Simulation summary

Calculations on Ce2CuRuSi2 [P-4m2] (+0.75% biaxial strain in the (001) plane) with DFT (PBEsol) yield a volume of 18.6 Å³/atom.
With DFT (r2SCAN), we obtain for V6Cr5Ga [Immm] a density of 7.083 g/cm³, a mean distance to the nearest neighbour of 2.502 Å, a lattice constant a of 4.103 Å, a lattice constant b of 5.846 Å, a lattice constant c of 12.42 Å and a mean distance from the Ga site to its 14 nearest neighbours of 2.711 Å.
With DFT (PBEsol), we obtain for La2TiN2Se2 [I4/mmm] a formation energy of -1.86 eV/atom.
Calculations on SO3 [P21/c] with PET-OMat-S+D3(BJ) (machine-learned potential) yield a volume of 13.5 Å³/atom. In experiments on it, the volume is 13.78 Å³/atom (diffraction).
Calculations on LuLiSn2 [P4/nmm] with hybrid DFT (HSE06) yield a density of states within about 0.2 eV of the Fermi level of 0.444 states/eV per atom, a shear modulus (Hill average) of 33.68 GPa, a Young's modulus (Hill average) of 83.18 GPa, an elastic constant C11 of 103.6 GPa, an elastic constant C12 of 54.33 GPa and an elastic constant C13 of 28.70 GPa.
Calculations on Heusler MnPd2In with HISS yield a density of states within about 0.2 eV of the Fermi level of 0.299 states/eV per atom, a spin polarisation near the Fermi level of -12.83 % and a largest spin moment on one atom of 4.557 μB. In the lab, it shows an ordered moment of 4.3 μB (cubic, for Mn, 4.2 K).
With hybrid DFT (HSE06), we obtain for Sc2FeVO6 [R3] (remark: doubtful) a computed band gap of 2.14 eV.
With DFT (r2SCAN), we obtain for Mn12Si5 [R32] a net magnetic moment of 2.23 μB/atom.
With hybrid DFT (HSE06), we obtain for MgLaPd2 [R-3m] (remark: doubtful: it includes the strain energy of another functional's geometry) a formation energy of -0.91 eV/atom.
Calculations on CO2 [P42/mnm] with r2SCAN+D3(BJ) yield a mean electron effective mass of 0.71 m_e.
Calculations on wurtzite MgS [P63mc] with DFT (r2SCAN) yield a computed smallest direct gap of 4.148 eV.
Calculations on Sc4FeAl3 [P4/mmm] (+0.8% biaxial strain in the (001) plane) with OFR2 (remark: doubtful) yield an energy relative to the unstrained cell of 0.786 meV/atom.
Calculations on Y3IrCuNiAl3 [P-6] with DFT (PBEsol) yield a density of states within about 0.4 eV of the Fermi level of 0.760 states/eV per atom.
With DFT (r2SCAN), we obtain for BaNiCl6 [R-3m] a computed band gap of 0.20 eV.
With r2SCAN+D3(BJ), we obtain for C5H10CdN4O4S2 [P212121] a volume of 10.8 Å³/atom.
Calculations on LaIr2Sn2 [I4/mmm] with hybrid DFT (HSE06) yield a density of states within about 0.2 eV of the Fermi level of 0.293 states/eV per atom, a shear modulus (Hill average) of 64.24 GPa, a Young's modulus (Hill average) of 164.8 GPa, an elastic constant C11 of 197.5 GPa, an elastic constant C12 of 98.11 GPa and an elastic constant C13 of 86.43 GPa.